When Mg3BN3 (P63/mmc) at ambient pressure is measured, the volume is 12.46 Å³/atom (diffraction). We ran MS-PBEl on Mg3BN3 (P4/mmm) (at a pressure of 12 GPa) and found that its atomic volume is 10 Å3/atom.
When the barium platinum silicide BaPtSi3 (I4mm) is calculated with DFT-LDA, the atomic volume is 19 Å3/atom.
In the lab, Ba2Ag2CoO2Se2 (I4/mmm) shows a volume of 19.85 Å³/atom (298 K, diffraction). We ran r2SCAN meta-GGA on Ba2Ag2CoO2Se2 (I4/mmm) (remark: doubtful: it relaxed to a cell whose proportions differ from the given one's by over 8%) and found that its atomic volume is 20 Å3/atom.
We ran MACE-MPA-0 (machine-learned potential) on TaW2Mo2 (I4/mmm) and found that its atomic volume is 16 Å3/atom.
We ran SCAN+rVV10 on the Ca-Pd compound Ca4Pd (Pm-3m) and found that its atomic volume is 36 Å3/atom.
We ran BEEF-vdW on the Ta-Rh-Pt-Zn compound TaRhPtZn (I-4m2) and found that its atomic volume is 15 Å3/atom.
We ran HSE06+D3(BJ) on the niobium sulfide NbS2 (C2/m) and found that its atomic volume is 18 Å3/atom.
We ran SCAN on vacancy-ordered double perovskite Cs2HfBr6 (Fm-3m) and found that its atomic volume is 36 Å3/atom.
We ran r2SCAN meta-GGA on Na2TiO3 (C2/c) and found that its atomic volume is 13 Å3/atom.
We ran r2SCAN+rVV10 on In4BiSb3S4 (P1) and found that its atomic volume is 30 Å3/atom.
When WSi2 (I4/mmm) is measured, the volume is 13.48 Å³/atom (diffraction). When the tungsten silicide WSi2 (Fddd) is calculated with vdW-DF3-opt1, the atomic volume is 14 Å3/atom.
When Ga2AlAs3 (P3m1) is calculated with r2SCAN+D3(BJ)-ATM+SOC, the atomic volume is 23 Å3/atom.
When Y2Si3N6 (C2/m) is calculated with r2SCAN meta-GGA, the atomic volume is 12 Å3/atom.
In experiments on unstrained InS (Pnnm), the volume is 23.29 Å³/atom (diffraction). When InS (Pnnm) (-3.6% biaxial strain in the (100) plane) is calculated with vdW-DF2, the atomic volume is 28 Å3/atom.
When MgAlBF8 (Cm) is calculated with HSE06+D3(BJ), the atomic volume is 13 Å3/atom.
We ran DFT (PBEsol) on the scandium yttrium nitride ScY2N3 (Immm) and found that its atomic volume is 13 Å3/atom.
We ran HSE06 hybrid DFT on the zinc scandium sulfide ZnScS2 (R-3m) and found that its atomic volume is 18 Å3/atom.
In experiments on NaBF4 (Cmcm), the volume is 12.11 Å³/atom (diffraction). We ran r2SCAN-L on ferruccite (NaBF4) and found that its atomic volume is 11 Å3/atom.
When SrPd2Sn2 (P-1) is calculated with HSE06 hybrid DFT, the atomic volume is 24 Å3/atom.
Experimentally, CdS (F-43m) has a volume of 24.81 Å³/atom (diffraction). We ran DFT (PBEsol) on zinc-blende CdS (F-43m) and found that its atomic volume is 25 Å3/atom.
When the La-Y-Bi compound LaYBi2 (R-3m) ((10-10) biaxial strain, ε = +1%) is calculated with HSE12, the atomic volume is 34 Å3/atom.
When the Pd-Au-In compound PdAuIn2 (P-3m1) ((0001) biaxial strain, ε = -3%) is calculated with DFT-LDA, the atomic volume is 20 Å3/atom.
We ran r2SCAN meta-GGA on Nb6MoZn (I4/mmm) and found that its atomic volume is 17 Å3/atom.
When the cesium chloride CsCl2 (I4/mmm) (uniaxial strain ε = -1% along [100]) is calculated with r2SCAN meta-GGA, the atomic volume is 39 Å3/atom.
We ran MACE-MPA-0 (machine-learned potential) on the Nb-Ga-Pd compound Nb2Ga5Pd (C222) and found that its atomic volume is 16 Å3/atom.
When Ta2Nb2Pt (Cm) (+3.6% uniaxial strain along [010]) is calculated with SevenNet-l3i5 (machine-learned potential), the atomic volume is 18 Å3/atom.
We ran DFT (PBEsol) on the scandium gallium aluminum nitride ScGa2AlN4 (Pmm2) and found that its atomic volume is 12 Å3/atom.
We ran r2SCAN meta-GGA on GeSi7 (P-4m2) and found that its atomic volume is 20 Å3/atom.
As measured, LaCuO3 (R-3c) has a volume of 11.54 Å³/atom (diffraction). We ran r2SCAN meta-GGA on LaCuO3 (R-3c) and found that its atomic volume is 11 Å3/atom.
In experiments on SiS2 (I-42d) at ambient pressure, the volume is 21.34 Å³/atom (diffraction). When SiS2 (P3_221) (at a pressure of 4.5 GPa) is calculated with HISS, the atomic volume is 19 Å3/atom.
We ran PET-OMAD-S+D3(BJ) (machine-learned potential) on LuScTe2BrCl (Pmm2) ((001) biaxial strain, ε = -3%) and found that its atomic volume is 27 Å3/atom.
When the Hf-Zn-Ni compound HfZnNi (I4mm) is calculated with optPBE-vdW, the atomic volume is 16 Å3/atom.